Computed values

compound & space group & system & functional & remark & result & experiment \\
\hline
monoclinic TiWO$_5$ & C2, #5 & on the lattice of HfWO5 & AM05 & - & calculated electronic band gap 1.7 eV & - \\
orthorhombic LiNbO$_3$ & Cmcm, #63 & - & MACE-MPA-0 (machine-learned potential) & - & energy difference ΔE with respect to the R3c phase 109.6 meV per atom & - \\
orthorhombic SnGeS$_2$ & Pmc2$_1$, #26 & - & LDA & - & calculated E$_g$ (direct) 1.118 eV & - \\
monoclinic CdMg$_2$ZnS$_3$Se & Cm, #8 & +2.4% biaxial strain in the (001) plane, other dimensions held & r²SCAN & - & harmonic average of the effective mass of holes over crystal directions 0.550 m0; E$_{strain}$ 9.989 meV per atom; average in-plane stress (tensile positive) 2.877 GPa & - \\
monoclinic W$_4$S$_7$Se & Pm, #6 & -0.5% uniaxial strain along [010] & PBE+D3(BJ) & doubtful & effective mass of electrons 0.59 m0 & - \\
LiNbO3-type ZnGeO3 & R3c & - & PBEsol & - & harmonic average of the effective mass of holes over crystal directions 2.452 m0 & - \\
hexagonal LiGaC & P6$_3$/mmc, #194 & - & MS2 & - & V/N 12 A^3/atom & - \\
tetragonal CoAgAl$_2$ & P4mm, #99 & - & PBEsol & - & magnetization M 0.2 Bohr magnetons per atom & - \\
RbKCa2F6 & Fm-3m & - & PBE & - & density ρ 2.919 g/cm3; mean distance to the closest neighbouring atom 2.432 Å; lattice parameter a 8.985 Å; average of the 6 shortest interatomic distances from the Ca site 2.246 Å & - \\
3C-SiC & F$\bar{4}$3m, #216 & +1% biaxial strain in the (111) plane & HSE06 & - & calculated electronic band gap 2.3 eV & unstrained SiC (3C, F-43m): band gap = 2.2 eV (298 K) \\
Al3PAsSb & Cm & - & PET-OMat-S (machine-learned potential) & - & enthalpy of formation -0.4 eV atom⁻¹ & - \\
rhombohedral HgPbSTe & R3m, #160 & - & LDA & - & V/N 33 A^3/atom & - \\
fluorite-type CoSi$_2$ & Fm$\bar{3}$m, #225 & -0.8% biaxial strain in the (001) plane & rev-vdW-DF2 & without LO-TO splitting & ω$_{max}$(Γ) 337 cm-1 & - \\
GeSe & - & nanosheet, -2% biaxial strain in its plane & PBE & without LO-TO splitting & ω$_{max}$(Γ) 225 cm-1 & - \\
wurtzite BP & P6$_3$mc, #186 & - & PBEsol & without LO-TO splitting & ω$_{max}$(Γ) 807 cm-1 & BP (zinc blende, F-43m): highest zone-centre phonon = 794 cm⁻¹ (300 K, Raman scattering) \\
orthorhombic NaLiO$_8$Cl$_2$ & Amm2, #38 & -1.2% biaxial strain in the (100) plane & PET-OMat-S (machine-learned potential) & - & V/N 13 A^3/atom & - \\
orthorhombic WMoO$_6$ & Amm2, #38 & +3.38% shear strain between [010] and [001] & r2SCAN+rVV10 & doubtful & harmonic average of the effective mass of holes over crystal directions 1.545 m0 & - \\
hexagonal CdS & P6$_3$mc, #186 & - & Stillinger-Weber (force field) & - & polycrystalline shear modulus in the Voigt-Reuss-Hill approximation 41.69 GPa; Hill-averaged Young's modulus 101.9 GPa; elastic constant C$_{11}$ 118.8 GPa; elastic constant C$_{12}$ 34.49 GPa; elastic constant C$_{13}$ 30.01 GPa; elastic constant C$_{33}$ 123.2 GPa & CdS (hexagonal, P63mc): shear modulus = 15 GPa (293 K, polycrystal average from single-crystal data), Young's modulus = 42 GPa (293 K, polycrystal average from single-crystal data) \\
trigonal Ga$_2$InP$_2$Sb & P3m1, #156 & - & PET-OMAD-S (machine-learned potential) & - & V/N 25 A^3/atom & - \\
AlN & - & -1.5% biaxial strain in the (0001) plane & GW (G0W0@PBE) & - & calculated E$_g$ (direct) 5.838 eV & unstrained AlN (P63mc): band gap = 6.02 eV \\
WSSe & - & nanosheet, +1.2% biaxial strain in its plane & PBE & - & E$_{strain}$ 4.378 meV per atom; mean normal membrane stress (tension positive) 1.869 N/m & - \\
wurtzite CdSe & P63mc & - & bond-order (force field) & without LO-TO splitting & ω$_{max}$(Γ) 228 cm-1 & - \\
cubic Ti$_3$Sb & - & - & WC & - & average DOS within approximately ±0.2 eV of the Fermi level 1.710 states/eV per atom & - \\
cubic ScTiO$_3$ & Pm$\bar{3}$m, #221 & at 4 GPa & PBEsol & - & average DOS within approximately ±0.2 eV of the Fermi level 0.502 states/eV per atom & - \\
RuNiGe2 & P21/m & -2.4% biaxial strain in the (001) plane & PBE & - & calculated electronic band gap 0.0 eV & - \\
orthorhombic YScAlN$_3$ & Imm2, #44 & -3% biaxial strain in the (010) plane, other dimensions held & PET-OMat-S (machine-learned potential) & - & E$_{strain}$ 33.85 meV per atom; average in-plane stress (tensile positive) -16.89 GPa & - \\
trigonal MgZn$_3$O$_4$ & P3m1, #156 & +2% biaxial strain in the (0001) plane & PBEsol & without LO-TO splitting & ω$_{max}$(Γ) 565 cm-1 & - \\
Zn4InGaO7 & P63/mmc & - & r²SCAN & - & calculated electronic band gap 1.4 eV & Zn4InGaO7 (amorphous): optical gap = 2.85 eV (298 K, nominal target composition, film Zn content differs, Tauc plot) \\
GeSi2N4 & Imma & - & PBEsol & - & lattice parameter a 5.584 Å; b-axis length 5.604 Å; c-axis lattice parameter 7.915 Å; density ρ 4.956 g/cm3; mean distance to the closest neighbouring atom 1.827 Å; minimum distance from Si to its nearest neighbors 1.778 Å & - \\
orthorhombic InAlSb$_2$ & Pmn2$_1$, #31 & +1.5% biaxial strain in the (100) plane, other dimensions held & LAK & - & calculated E$_g$ (direct) 0.903 eV & - \\
orthorhombic Sc$_4$InN$_5$ & Immm, #71 & +1.2% uniaxial strain along [001] & r²SCAN & - & harmonic average of the effective mass of holes over crystal directions 0.469 m0; E$_{strain}$ 1.723 meV per atom; tension-positive uniaxial stress 4.170 GPa & - \\
rhombohedral Na$_3$AuI$_4$ & R$\bar{3}$m, #166 & - & PET-MAD-S 1.6 (machine-learned potential) & - & enthalpy of formation -1.2 eV atom⁻¹ & - \\